Simulation summary

| crystal | space group | method | remark | result | measured |
|---|---|---|---|---|---|
| cubic Fr2 I6 K1 Sc1 | Fm-3m, #225 | r2SCAN meta-GGA | doubtful | orientationally averaged effective hole mass (harmonic average) 1.247 m_0 | - |
| trigonal Cs1 Cu3 S1 Se1 | P3m1, #156 | DFT-LDA | - | orientationally averaged effective hole mass (harmonic average) 0.517 m_0 | - |
| Sn2Te5 | C2/m | BEEF-vdW | - | orientationally averaged effective hole mass (harmonic average) 0.153 m_0 | - |
| hexagonal Br1 H1 I1 Sc1 | P6$_{3}$mc, #186 | rVV10 | - | orientationally averaged effective hole mass (harmonic average) 0.835 m_0; modulus of rigidity (Hill average) 16.84 GPa; Hill Young's modulus E$_{H}$ 43.18 GPa; second-order elastic constant C$_{11}$ 96.47 GPa; second-order elastic constant C$_{12}$ 31.55 GPa | - |
| LiZrPdGa | F-43m | DFT (PBEsol) | - | orientationally averaged effective hole mass (harmonic average) 0.723 m_0; modulus of rigidity (Hill average) 64.45 GPa; Hill Young's modulus E$_{H}$ 165.2 GPa; second-order elastic constant C$_{11}$ 172.9 GPa; second-order elastic constant C$_{12}$ 102.7 GPa | - |
| monoclinic Mg4 O5 Sr1 | C2/m, #12 | mTASK | - | orientationally averaged effective hole mass (harmonic average) 1.115 m_0 | - |
| hexagonal Be1 Na1 Sb1 | P-6m2, #187 | MN12-L | doubtful: the gap is so narrow that the bands may be inverted | orientationally averaged effective hole mass (harmonic average) 0.457 m_0 | - |
| rhombohedral Ba1 Ga4 O9 Sr2 | R32, #155 | r2SCAN meta-GGA | doubtful | orientationally averaged effective hole mass (harmonic average) 1.556 m_0 | - |
| monoclinic Cd1 S2 Te3 Zn4 | Cm, #8 | DFT (PBEsol) | doubtful | orientationally averaged effective hole mass (harmonic average) 0.207 m_0 | - |
| orthorhombic Al2 As1 Ga2 P2 Sb1 | Pmm2, #25 | HISS | doubtful | orientationally averaged effective hole mass (harmonic average) 0.331 m_0 | - |
| cubic Ga1 H6 Rb3 | Fm-3m, #225 | WC | doubtful | orientationally averaged effective hole mass (harmonic average) 1.483 m_0 | - |
| monoclinic Al3 As5 In3 Sb1 | Cm, #8 | r2SCAN meta-GGA | - | orientationally averaged effective hole mass (harmonic average) 0.193 m_0; Γ-point frequency of the computational cell's topmost phonon branch 360.3 cm-1; formation energy referenced to the Cm phases of In$_{6}$SbAs$_{5}$ and Al$_{6}$SbAs$_{5}$ -3.260 meV per atom | - |
| Rb2LiAlH6 | P-3m1 | TASK | - | orientationally averaged effective hole mass (harmonic average) 1.309 m_0 | - |
| trigonal I6 Mn1 Sr2 | P-31m, #162 | r²SCAN+rVV10 | doubtful | orientationally averaged effective hole mass (harmonic average) 1.298 m_0 | - |
| cubic H6 La1 Na1 Ru1 | F-43m, #216 | EV93 | - | orientationally averaged effective hole mass (harmonic average) 3.247 m_0 | - |
| rhombohedral Hg2 Mg1 Te4 Zn1 | R3m, #160 | TASK | - | orientationally averaged effective hole mass (harmonic average) 0.168 m_0 | - |
| orthorhombic Mg1 S1 Se2 Te1 Zn3 | Pmm2, #25 | DFT (PBEsol) | doubtful | orientationally averaged effective hole mass (harmonic average) 0.550 m_0 | - |
| Cs2Au2Zn2Te3Se | Cm | r²SCAN+D4 | - | orientationally averaged effective hole mass (harmonic average) 0.589 m_0; formation energy referenced to the Cmme phases of CsAuZnSe$_{2}$ and CsAuZnTe$_{2}$ 4.218 meV per atom | - |
| half-Heusler YNiBi | - | DFT (PBEsol) | doubtful: the gap is so narrow that the bands may be inverted | orientationally averaged effective hole mass (harmonic average) 0.188 m_0 | hole mass 0.4 m_e (powder, 300 K, density-of-states mass from Seebeck and Hall data) |
| monoclinic As1 Ba1 O6 Sb1 Sr1 | Cm, #8 | r2SCAN meta-GGA | doubtful | orientationally averaged effective hole mass (harmonic average) 1.036 m_0 | - |
| cubic CsCdCl3 | Pm-3m | DFT (PBEsol) | doubtful | orientationally averaged effective hole mass (harmonic average) 0.560 m_0 | - |
| tetragonal Ba2 Br1 Lu1 O3 | P4/nmm, #129 | GAM | doubtful | orientationally averaged effective hole mass (harmonic average) 1.375 m_0 | - |
| monoclinic As1 Be1 Ge1 P1 | Cc, #9 | DFT (PBEsol) | - | orientationally averaged effective hole mass (harmonic average) 0.218 m_0; modulus of rigidity (Hill average) 59.33 GPa; Hill Young's modulus E$_{H}$ 143.5 GPa; Poisson's ratio ν$_{H}$ in the Hill approximation 0.209; v$_{L}$ (polycrystal) 6.170 km s⁻¹; aggregate shear-wave velocity V$_{S}$ 3.741 km s⁻¹ | - |
| tetragonal Cd1 Mo1 O6 Sr2 | I4/m, #87 | DFT (PBEsol) | doubtful | orientationally averaged effective hole mass (harmonic average) 3.433 m_0 | - |